First-principles data

r²SCAN predicts that rhombohedral NaBiTe<sub>2</sub> [No. 166] has a minimum anti-site pair energy of 0.78 eV.
r²SCAN gives pyrochlore neodymium zirconate a mean linear thermal expansion coefficient at 300 K within the full quasi-harmonic approximation (r2SCAN) of 12.5 ppm/°C and a percentage of the positive CTE contribution offset by negative-Grüneisen modes at 300 K (r2SCAN) of 0.00 %. In the lab, Nd2Zr2O7 (Fd-3m) shows a linear thermal expansion coefficient of 10.1 10⁻⁶/K (mean value).
r²SCAN predicts that the (213) surface of tetragonal Rh<sub>2</sub>HfAl [No. 139] has a surface energy per unit area of 2.2 J m⁻².
r²SCAN gives monoclinic Gd<sub>5</sub>Ru<sub>2</sub>O<sub>12</sub> [No. 12] a volumetric mass density of 7.59 g/cm^3, a formation energy with respect to competing phases of -27 meV per atom and an atomisation energy per atom of 6.44 eV/atom.
r²SCAN predicts that the (11-26) surface of rhombohedral Cd<sub>2</sub>Al<sub>2</sub>O<sub>5</sub> [No. 160] has a surface energy per unit area of 0.6 J m⁻².
r²SCAN gives Ba2MnO4 [I4/mmm] a volumetric mass density of 6.41 g/cm^3, a formation energy with respect to competing phases of 30 meV per atom and an atomisation energy per atom of 5.32 eV/atom.
r²SCAN gives Nb5As4 [I4/m] a volumetric mass density of 7.46 g/cm^3, a formation energy with respect to competing phases of 30 meV per atom, an atomisation energy per atom of 5.56 eV/atom and an electronic density of states at the Fermi level N(E<sub>F</sub>) of 0.34 per eV per atom.
r²SCAN predicts that monoclinic Sr<sub>2</sub>CuSn<sub>3</sub> [No. 8] has a volume of 28 Å3/atom.
r²SCAN predicts that monoclinic Cu<sub>6</sub>Al<sub>5</sub> [No. 8] has a calculated E<sub>g</sub> of 0.0 eV.
r²SCAN predicts that orthorhombic Zr<sub>3</sub>CuS [No. 63] has a net magnetization of 0.0 μB/atom.
r²SCAN predicts that tetragonal LiPrTiO<sub>4</sub> [No. 129] has a volume of 12 Å3/atom.
the study of adsorption in HSE06 (starting from r2SCAN's structures) predicts that the (110) surface of orthorhombic Y<sub>3</sub>VO<sub>6</sub> [No. 36] (slab: large) has an adsorption energy E<sub>ads</sub> of OH calculated with the HSE06 hybrid functional of -1.77 eV.
r²SCAN gives A15 Mo<sub>3</sub>Ga an E<sub>f</sub> of -0.2 eV/atom. Measurements on it find a formation enthalpy of -66.4 kJ/mol (powder, high-temperature direct synthesis calorimetry).
r²SCAN predicts that SrIrO3 [Cmcm] has a net magnetization of 0.0 μB/atom.
the study of adsorption in HSE06 (starting from r2SCAN's structures) predicts that the (101) surface of ZrOsSi [Pnma] has a H adsorption energy (HSE06) of -1.289 eV.
r²SCAN gives orthorhombic ZrNbSi [No. 62] a rigidity modulus of 93 GPa and an elastic modulus of 233 GPa.
PBE0 predicts that orthorhombic Ca<sub>2</sub>ZrO<sub>4</sub> [No. 55] has a net magnetization of 0.0 μB/atom.
HSE predicts that orthorhombic scandium tantalate (ScTaO<sub>4</sub>) [No. 65] has a calculated E<sub>g</sub> of 4.2 eV.
r2SCANh gives orthorhombic Ba<sub>7</sub>CaZn<sub>16</sub>O<sub>24</sub> [No. 69] an E<sub>f</sub> of -2.0 eV/atom.
r²SCAN predicts that tetragonal LaZrPd<sub>6</sub> [No. 123] has a volumetric mass density of 10.46 g/cm^3, a formation energy with respect to competing phases of 5 meV per atom, an atomisation energy per atom of 5.10 eV/atom and an electronic density of states at the Fermi level N(E<sub>F</sub>) of 0.20 per eV per atom.
r2SCAN, with faces that a learned potential relaxed and DFT didn't gives trigonal Bi<sub>2</sub>CoO<sub>6</sub> [No. 150] a 5 nm particle formation energy from slabs optimized with a machine learning potential rather than DFT of -0.987 eV/atom.
r²SCAN predicts that cubic PbPtTe [No. 198] has a volume of 25 Å3/atom.
an optimally tuned hybrid (PBE-based, with a spin-orbit correction) predicts that CuPt-ordered Ga<sub>2</sub>AsP has a calculated optimally tuned hybrid-functional separation between the lowest direct gap and the fundamental gap of 0.00 eV.
the study of doping limits (r2SCAN+rVV10, against HSE06's band edges) predicts that rhombohedral TbSbTe<sub>3</sub> [No. 160] has an n-type doping limit below the conduction band minimum of 0.59 eV, a p-type doping limit relative to the valence band maximum of -0.18 eV and a larger of the n-type and p-type doping limits of 0.59 eV.
HSE predicts that tetragonal Ba<sub>5</sub>Sb<sub>2</sub>O<sub>2</sub> [No. 123] has a net magnetization of 0.0 μB/atom.
r²SCAN predicts that a neutral Se vacancy in monoclinic Sc<sub>6</sub>SiSe<sub>5</sub> [No. 12] (Se-rich) has a formation enthalpy of 4.3 eV.
r²SCAN gives La in dilute solid solution in hexagonal Co<sub>3</sub>Pd [No. 194] a lanthanum heat of solution of 2.02 eV, a solution energy of La referenced to its chemical potential at saturation of 5.39 eV and a change in crystal volume on incorporating a single lanthanum impurity of 19.0 Å³.
HSE gives MnCN2 [R-3m] a calculated E<sub>g</sub> of 3.3 eV. When it is measured, the band gap is 3.4 eV (powder, 295 K, N K-edge X-ray emission and absorption).
r²SCAN predicts that the (100) surface of cubic lead hafnate [No. 221] (remark: perhaps lowered by a distortion) has a surface energy per unit area of 1.1 J m⁻².
r2SCAN+rVV10 gives rhombohedral BiSb<sub>3</sub>Te<sub>3</sub> [No. 166] a volumetric mass density of 6.90 g/cm^3, a formation energy with respect to competing phases of 6 meV per atom, an atomisation energy per atom of 2.77 eV/atom and an electronic density of states at the Fermi level N(E<sub>F</sub>) of 0.03 per eV per atom.
r2SCAN+rVV10 predicts that the (101) surface of tetragonal Ag<sub>2</sub>HgSiSe<sub>4</sub> [No. 121] (remark: perhaps lowered by a distortion) has a surface energy per unit area of 0.4 J m⁻².
HSE06, with the vacuum from r2SCAN+rVV10 predicts that the (110) surface of KLaW2O8 [C2/m] has an ionisation potential at the HSE06 level of 7.22 eV and an electron affinity χ of the lowest-energy surface calculated with HSE06 of 1.97 eV.